Formula  Symmetry  Functional  Bulk modulus [GPa]  experimental value
TbVO4  I41/amd  LAK  142  bulk modulus = 122 GPa (zircon, powder, 300 K, high-pressure synchrotron XRD)
olivine Mg2SiO4  -  revPBE  110  bulk modulus = 128.2 GPa (forsterite, adiabatic)
thenardite-type Cd2SiO4  -  LAK  127  bulk modulus = 119.2 GPa (single crystal, 298 K, single-crystal X-ray diffraction in a diamond-anvil cell to 9.51 GPa)
Mn2SiO4  Pnma  optB88-vdW  122  bulk modulus = 128.8 GPa (ultrasonic resonance)
brucite Mg(OH)2  P-3m1  vdW-DF-cx  52  bulk modulus = 42 GPa (brucite)
Cr2GaC  P63/mmc  r2SCAN+D4  147  bulk modulus = 188 GPa (MAX phase)
skutterudite IrAs3  -  DFT (LDA)  151  bulk modulus = 150 GPa (skutterudite)
A-type La2O3  -  r2SCAN, Reuss's bound, as under hydrostatic pressure  116  bulk modulus = 102 GPa (powder, high-pressure X-ray diffraction)
scheelite-type BaWO4  -  MS2  62  bulk modulus = 52 GPa (scheelite, 300 K, powder x-ray diffraction under pressure)
Y-124 (Ba2YCu4O8)  -  r2SCAN, Reuss's bound at 300 K  103  bulk modulus = 118 GPa (powder, neutron diffraction)
rock-salt RbF  Fm-3m  revTPSS  24  bulk modulus = 26.3 GPa (rocksalt, 298 K, isothermal, from compiled compressibilities)
hcp Co  -  PBEsol, Reuss's bound at 300 K, on the crystal relaxed again in that  233  bulk modulus = 190 GPa (single crystal, from ultrasonic elastic constants)